Y2Sc2InN5 [I4mm] / PBEsol / enthalpy of formation -1.5 eV atom⁻¹
Zr₂HfN₃ [P3̄m1] / PET-MAD-S 1.6 (machine-learned potential) / enthalpy of formation -2.0 eV atom⁻¹
CoP [Pnma] / vdW-DF2 / enthalpy of formation -0.3 eV atom⁻¹ [lab value: formation enthalpy -125.5 kJ/mol (rhomb, 298 K)]
TiZrGeSi3 [C222] / PET-MAD-S 1.6 (machine-learned potential) / enthalpy of formation -0.5 eV atom⁻¹
Sc3In2N5 [Immm] / LDA (remark: doubtful: it includes the strain energy of another functional's geometry) / enthalpy of formation -1.4 eV atom⁻¹
Sn₂GeBi₃Sb₃Se₁₂, 2D sheet / PBEsol / enthalpy of formation -0.3 eV atom⁻¹
ordered W₀.₅Mo₀.₅Ge₀.₅Si₁.₅ [Cm] / rVV10 (remark: doubtful: it includes the strain energy of another functional's geometry) / enthalpy of formation -0.1 eV atom⁻¹
ordered Cs₀.₅Rb₀.₅Cd₄As₃ [P2/m] / PET-OMAD-S (machine-learned potential) / enthalpy of formation -0.2 eV atom⁻¹
Zn4Se3S [Pm-3m] / r2SCAN / enthalpy of formation -0.6 eV atom⁻¹
HfSiC₂ [R3m] / PBE / enthalpy of formation -0.1 eV atom⁻¹
GaLiSeS [Cm] / PBEsol / enthalpy of formation -0.8 eV atom⁻¹
ordered Hf₀.₅Zr₀.₅ [P6̄m2] / PBEsol / enthalpy of formation 0.0 eV atom⁻¹
rosiaite (PbSb₂O₆) / PBE (remark: doubtful) / enthalpy of formation -1.4 eV atom⁻¹
V₅TaN₆ [P6̄2m] / r2SCAN / enthalpy of formation -1.3 eV atom⁻¹
hexagonal FeMnP / LDA (remark: doubtful: it includes the strain energy of another functional's geometry) / enthalpy of formation -0.6 eV atom⁻¹
B31 RhGe / r2SCAN (remark: doubtful: it includes the strain energy of another functional's geometry) / enthalpy of formation -0.6 eV atom⁻¹ [lab value: formation enthalpy -110 kJ/mol (by direct synthesis calorimetry)]